tetragonal Sr3In2O5Se in #123
functional: DFT (PBEsol)
volume: 17.2 Å³ per atom

orthorhombic ZnBiI in #63
functional: HSE06+D3(BJ)
calculated band gap: 0.55 eV

monoclinic Rb2TlInO4 in #10, under biaxial strain of +1% in the (010) plane
functional: DFT (r2SCAN)
energy relative to the unstrained cell: 1.569 meV/atom
mean in-plane stress, positive in tension: 1.533 GPa

triclinic Ag2Ga2SeSTe2 in #1
functional: SevenNet-0 (machine-learned potential)
bulk modulus: 42 GPa

BaAlCuAs2 in I-4m2
functional: DFT (PBEsol)
lowest optical phonon at the zone centre (negative if imaginary): 59.18 cm⁻¹

alpha-Sn, shear strain of +6.75% between the [110] and [001] directions
functional: TPSS
density of states within about 0.2 eV of the Fermi level: 0.091 states/eV per atom
energy relative to the unstrained cell: 12.73 meV/atom
shear stress: 1.769 GPa

hexagonal LaAg2Al3 in #191
functional: HSE12s
density of states within about 0.2 eV of the Fermi level: 0.262 states/eV per atom

FeAs2 in Pnnm
functional: DFT (r2SCAN)
lattice constant a: 5.250 Å
lattice constant b: 5.964 Å
lattice constant c: 2.871 Å
density: 7.599 g/cm³
mean distance to the nearest neighbour: 2.358 Å
shortest distance from Fe to its first shell of neighbours: 2.358 Å
expt.: a = 5.301, b = 5.986, c = 2.882 Å (diffraction, on the paper's own axes), density 7.4 g/cm³ (loellingite)

L12 TiPt3 in Pm-3m, +1% uniaxial strain along [111]
functional: LAK
density of states within about 0.2 eV of the Fermi level: 0.344 states/eV per atom
mean Fermi velocity: 2.764 10⁵ m/s
energy relative to the unstrained cell: 1.533 meV/atom
uniaxial stress, positive in tension: 3.120 GPa

orthorhombic Ca2SnO4 in #55
functional: HISS
calculated smallest direct gap: 5.679 eV
expt.: band gap 5.05 eV

cubic MnGa12 in #204
functional: SevenNet-l3i5 (machine-learned potential)
longitudinal speed of sound in a polycrystal: 3.037 km/s
transverse speed of sound in a polycrystal: 1.052 km/s
elastic Debye temperature: 136.7 K

monoclinic La3H2FCl6 in #8
functional: HSE06+D3(BJ)
remark: doubtful
hole mass (harmonic mean over directions): 4.734 m_e